DFT results

manganese disulphide [Pa-3] by GGA-PBEsol -> net magnetic moment μ 0.33 Bohr magnetons per atom
ZrMo3Fe3Si6 [Cmm2], at 5 GPa by GGA-PBE (remark: not the ground state) -> net magnetic moment μ 0.47 Bohr magnetons per atom
MnPTe3, 2D sheet, strained +3% along both in-plane axes by GGA-PBE -> net magnetic moment μ 0.31 Bohr magnetons per atom
VFeC [P3m1], under uniaxial strain of -0.8% in the [0001] direction by r²SCAN -> net magnetic moment μ 0.59 Bohr magnetons per atom
CdNiGe2O4 [Cm] by rev-vdW-DF2 -> net magnetic moment μ 0.19 Bohr magnetons per atom
MnFePd3Ni3 [P-4m2] by vdW-DF2 -> net magnetic moment μ 1.22 Bohr magnetons per atom
R-phase bismuth iron oxide, under uniaxial strain of -1% in the [1-100] direction by GGA-PBEsol -> net magnetic moment μ 0.00 Bohr magnetons per atom [experiment: BiFeO3 (perovskite): saturation moment per atom = 0.01 μB (in a saturating field, 5 K, weak ferromagnetism of canted antiferromagnet, epitaxial film, SQUID magnetometry)]
FeCoMnNi [Pmmm] by WC (remark: not the ground state) -> net magnetic moment μ 1.02 Bohr magnetons per atom [experiment: FeCoMnNi (fcc, Fm-3m): saturation moment per atom = 0.19 μB (as-cast, not at 0 K)]
B2 CoTi by GGA-PBE -> net magnetic moment μ 0.44 Bohr magnetons per atom
NiW3 [Fm-3m], using the TaW3 cell parameters by DFT-LDA -> net magnetic moment μ 0.00 Bohr magnetons per atom
manganese(IV) oxide [Fd-3m], biaxially strained by -2.25% in the (001) plane by GGA-PBEsol -> net magnetic moment μ 1.00 Bohr magnetons per atom
MnIn4 [Im-3m] by GGA-PBE -> net magnetic moment μ 0.00 Bohr magnetons per atom
CuCdMnF6 [P-31c] by PBE+U -> net magnetic moment μ 0.44 Bohr magnetons per atom
Cu2SnGeO6 [R3], at 4 GPa by r²SCAN -> net magnetic moment μ 0.20 Bohr magnetons per atom
CoPtAl2 [P4/mmm], biaxially strained by +1% in the (001) plane by optB86b-vdW -> net magnetic moment μ 0.18 Bohr magnetons per atom
Li4TaRh3O8 [R-3m] by vdW-DF2 -> net magnetic moment μ 0.12 Bohr magnetons per atom
Fe5B2Si [I4/mcm], +1.5% strain along [001], no Poisson relaxation by GGA-PBEsol -> net magnetic moment μ 1.11 Bohr magnetons per atom [experiment: Fe5B2Si (I4/mcm): net moment = 1.13 μB/atom (at 5 K, from the magnetisation in 5 T, on a polycrystal)]
Mn2Ir4HgGe [R-3m], -3% biaxial strain in the (0001) plane by GGA-PBE -> net magnetic moment μ 1.01 Bohr magnetons per atom
SrNi4Ga8 [I4/mmm] by GGA-PBE -> net magnetic moment μ 0.00 Bohr magnetons per atom
Mn2P2S3Te3, 2D sheet, strained +2% along both in-plane axes by PW91 -> net magnetic moment μ 0.89 Bohr magnetons per atom
VNbO4 [I-4m2], AFM, alternating (001) planes by PBE+rVV10L -> net magnetic moment μ 0.00 Bohr magnetons per atom
α-elemental iron by SCAN -> net magnetic moment μ 2.57 Bohr magnetons per atom [experiment: saturation moment per atom = 2.2 μB (bulk)]
ScTiCu2 [P4/mmm], (001) in-plane biaxial strain of -3.6%, no out-of-plane cell relaxation by GGA-PBEsol -> net magnetic moment μ 0.13 Bohr magnetons per atom
AgCoHfF7 [Cmcm] by r²SCAN -> net magnetic moment μ 0.30 Bohr magnetons per atom
EuSr3Ta2O9 [P-3m1] by PBE+U -> net magnetic moment μ 0.47 Bohr magnetons per atom
corundum divanadium trioxide, under 15 GPa by rSCAN -> net magnetic moment μ 0.46 Bohr magnetons per atom
La4Mn3FeSi4 [Pmm2] by LAK -> net magnetic moment μ 0.79 Bohr magnetons per atom
VZrS2Se2 [P3m1], using the HfZrS2Se2 cell parameters by r²SCAN -> net magnetic moment μ 0.17 Bohr magnetons per atom
Cu2NiTi3S8 [R-3m], -0.8% biaxial strain in the (0001) plane by DFT-LDA -> net magnetic moment μ 0.00 Bohr magnetons per atom
Ag4PdCoSn2 [Pm] by GGA-PBE (remark: doubtful: it relaxed to a cell whose proportions differ from the given one's by over 8%) -> net magnetic moment μ 0.20 Bohr magnetons per atom
AsVS2Se2 [P3m1] by DFT-LDA -> net magnetic moment μ 0.10 Bohr magnetons per atom
RhCo [R-3m] by GGA-PBE -> net magnetic moment μ 1.15 Bohr magnetons per atom